ZrSi3O8 (space group R3m) was studied in WC, where its cell volume per atom equals 20 Å^3/atom. hexagonal ThCu2 (space group P6/mmm, no. 191) was studied in GGA-PBEsol, where its cell volume per atom equals 19 Å^3/atom. When it is measured, the volume is 19.29 Å³/atom (diffraction).